Simulation summary

## Li$_{4}$Ca$_{3}$Si$_{2}$N$_{6}$ (C2/m, no. 12), neutral V$_\text{Ca}$ (12-fold site), 30-atom cell
GGA-PBEsol results
remark: doubtful: the moment doesn't fit the electron count, so bands are partly filled on this k-mesh
calculated maximum gap around the Fermi energy: 2.520 eV
calculated energy gap between occupied and unoccupied states: 0.000 eV

## Rb$_{2}$AgTaS$_{4}$ (P$\bar{1}$, no. 2)
HSE results
calculated maximum gap around the Fermi energy: 3.529 eV
calculated energy gap between occupied and unoccupied states: 3.529 eV

## InGa2AlP4 (I-4), Si substituting for P, 1 in 16
HSE results
calculated maximum gap around the Fermi energy: 1.660 eV
calculated energy gap between occupied and unoccupied states: 0.000 eV

## MoSSe (P3m1, no. 156), Fe$_\text{Mo}$ (next to 3 S and 3 Se), 1 in 12
DD-RSH-CAM results
remark: doubtful
calculated maximum gap around the Fermi energy: 0.216 eV
measured: MoSSe (Janus 1H monolayer, P3m1): optical gap = 1.75 eV (monolayer, 77 K, photoluminescence)

## ordered Cd$_{0.4}$Zn$_{0.6}$S$_{0.6}$Se$_{0.4}$ (Cm, no. 8), neutral V$_\text{S}$ (next to 4 Zn), 30-atom cell
GGA-PBEsol results
calculated maximum gap around the Fermi energy: 1.043 eV
calculated energy gap between occupied and unoccupied states: 1.043 eV

## Ga$_{2}$B$_{5}$P$_{6}$Sb (R3m, no. 160)
HSE results
calculated maximum gap around the Fermi energy: 0.647 eV
calculated energy gap between occupied and unoccupied states: 0.647 eV

## ordered Cd$_{0.75}$Zn$_{0.25}$Se$_{0.25}$Te$_{0.75}$ (Pmm2, no. 25)
CAM-B3LYP results
calculated maximum gap around the Fermi energy: 4.008 eV
calculated energy gap between occupied and unoccupied states: 4.008 eV

## KNa$_{2}$P (Pmmn, no. 59)
r²SCAN results
calculated maximum gap around the Fermi energy: 0.718 eV
calculated energy gap between occupied and unoccupied states: 0.718 eV

## Sc$_{2}$CrH$_{6}$ (Fm$\bar{3}$m, no. 225), neutral Li$_\text{i}$, 36-atom cell
HSE results
calculated maximum gap around the Fermi energy: 1.302 eV
calculated energy gap between occupied and unoccupied states: 0.000 eV

## stibnite (diantimony trisulfide), C$_\text{S}$ (2-fold site), 1 in 24
HSE results
remark: doubtful: the moment doesn't fit the electron count, so bands are partly filled on this k-mesh
calculated maximum gap around the Fermi energy: 0.429 eV
calculated energy gap between occupied and unoccupied states: 0.000 eV
total magnetization of the cell: 1.5 μB
maximum site-projected spin moment: 0.570 μB
measured: undoped Sb2S3 (Pnma): band gap = 1.7 eV (0 K)

## RbPt$_{2}$Se$_{3}$ (R$\bar{3}$m, no. 166), neutral V$_\text{Se}$, 24-atom cell
TASK results
calculated maximum gap around the Fermi energy: 0.266 eV
calculated energy gap between occupied and unoccupied states: 0.266 eV

## ordered Mg$_{0.5}$Zn$_{0.5}$Te (Pnma, no. 62), neutral V$_\text{Te}$ (next to 1 Mg and 3 Zn), 32-atom cell
HSE results
calculated maximum gap around the Fermi energy: 2.229 eV
calculated energy gap between occupied and unoccupied states: 2.229 eV

## CuRhSnSe$_{4}$ (Imma, no. 74)
HSE results
calculated maximum gap around the Fermi energy: 0.825 eV
calculated energy gap between occupied and unoccupied states: 0.825 eV

## trirutile-type lithium hexafluorotitanate
GGA-PBEsol results
calculated maximum gap around the Fermi energy: 4.551 eV
calculated energy gap between occupied and unoccupied states: 4.551 eV

## NaBa2Ni3O6 (Fmmm)
PBEsol+SOC results
calculated maximum gap around the Fermi energy: 0.953 eV
calculated energy gap between occupied and unoccupied states: 0.000 eV

## MgInSiN$_{3}$ (Cc, no. 9)
HSE results
calculated maximum gap around the Fermi energy: 3.271 eV
calculated energy gap between occupied and unoccupied states: 3.271 eV

## In$_{3}$GaAl$_{3}$P$_{7}$ (Imm2, no. 44)
LDA results
calculated maximum gap around the Fermi energy: 1.181 eV
calculated energy gap between occupied and unoccupied states: 1.181 eV

## ordered K$_{0.5}$Na$_{0.5}$MgP (P4mm, no. 99), neutral K$_\text{Na}$, 24-atom cell
PBEsol+D3(BJ) results
calculated maximum gap around the Fermi energy: 1.496 eV
calculated energy gap between occupied and unoccupied states: 1.496 eV

## K2TiO3 (Cmcm), Sr substituting for K, 1 in 12
GGA-PBEsol results
calculated maximum gap around the Fermi energy: 3.374 eV
calculated energy gap between occupied and unoccupied states: 0.018 eV

## PtPbBi$_{6}$I$_{12}$ (R$\bar{3}$, no. 148), Cl$_\text{I}$ (2-fold site), 1 in 24
r2SCAN50 results
calculated maximum gap around the Fermi energy: 3.771 eV
calculated energy gap between occupied and unoccupied states: 3.771 eV

## ScGaAl$_{4}$N$_{6}$ (P3m1, no. 156), O$_\text{N}$ (site 2 of 6), 1 in 24
HSE results
calculated maximum gap around the Fermi energy: 3.241 eV
calculated energy gap between occupied and unoccupied states: 0.459 eV
total magnetization of the cell: 1 μB
maximum site-projected spin moment: 0.166 μB

## ordered In$_{0.625}$Ga$_{0.375}$Se$_{0.625}$S$_{0.375}$ (P3m1, no. 156), N$_\text{S}$ (site 1 of 3), 1 in 9
HSE06+D3(BJ) results
remark: doubtful
calculated maximum gap around the Fermi energy: 0.691 eV
total magnetization of the cell: 1 μB
maximum site-projected spin moment: 0.403 μB

## SrB$_{2}$S$_{4}$ (P2/m, no. 10), As$_\text{S}$ (site 1 of 2), 1 in 16
HSE results
calculated maximum gap around the Fermi energy: 1.431 eV
calculated energy gap between occupied and unoccupied states: 1.317 eV
total magnetization of the cell: 1 μB
maximum site-projected spin moment: 0.359 μB

## LiTaO$_{3}$ (lithium metatantalate) (Cmcm, no. 63)
r2SCAN+rVV10 results
calculated maximum gap around the Fermi energy: 4.188 eV
calculated energy gap between occupied and unoccupied states: 4.188 eV
measured: LiTaO3 (R3c): band gap = 4.7 eV